formula	symmetry	system	theory	result	measured
PbGe₃O₈	Cmmm	-	r2SCAN	density 7.36 g/cm³; energy above competing phases 91 meV/atom; cohesive energy 4.62 eV/atom	-
calcite-type AlBO₃	R-3c	temperature: 300	HSE06	lattice thermal conductivity along c at 300 K by the Boltzmann equation in HSE06 40.64 W/(m K)	-
NF₃	P6₃mc	-	HSE06+D3	energy of formation -0.51 eV/atom	-
Zn₂Ge₂Sb₃As	C2	-	r²SCAN with the gap of HSE06, with independent particles	film's extinction coefficient k at 365 nm 1.99; film's refractive index n at 365 nm 3.67	-
CaHg(O2)2	P21/c	-	HSE06	volume 13.5 Å³/atom	-
GaAl₃As₄	P-43m	-	Boltzmann equation in r²SCAN	share of the lattice thermal conductivity that is tunnelling between modes at 300 K by the Boltzmann equation in r2SCAN 0.53 %; ratio of the best direction's lattice thermal conductivity to the worst's at 300 K by the Boltzmann equation in r2SCAN 1.00; lattice thermal conductivity in its worst direction at 300 K by the Boltzmann equation in r2SCAN 48.58 W/(m K); mean width of the phonons, as a share of their frequency, at 300 K by the Boltzmann equation in r2SCAN 0.31 %; mean lattice thermal conductivity at 300 K by the Boltzmann equation in r2SCAN 48.58 W/(m K)	-
CoNiPtSi₆	Imm2	(110) surface, no spin	r2SCAN	surface energy 1.19 J/m2	-
HgCd₂ZnSb₄	P2₁	(111) surface	r2SCAN	surface energy 0.35 J/m2	-
Cu₂MgO₄	I4₁/amd	-	r²SCAN+U	net moment 0.00 μB/atom	-
PdSbAs	P213	-	isotropic Eliashberg theory in r²SCAN	superconducting temperature by isotropic Eliashberg theory 0.0 K	-
Mo₅Ge₂As₂	C2/m	-	PBEsol	energy of formation -0.26 eV/atom	-
PdIn	Pm-3m	-	r2SCAN	energy of formation -0.56 eV/atom	formation enthalpy -122.8 kJ/mol (powder, 320 K, liquid-tin solution calorimetry)
cation-ordered rock-salt Li₃NbO₄	-	-	r²SCAN+rVV10	bulk modulus 108 GPa	-
ZnGaGeN₃	C222	-	r2SCAN	volume 11.3 Å³/atom	-
Ca₄CrV₃O₁₂	P-1	-	r2SCAN	energy of formation -2.97 eV/atom	-
MgAl₂SiF₁₂	R-3	-	r2SCAN	shear modulus 51 GPa; Young's modulus 113 GPa	-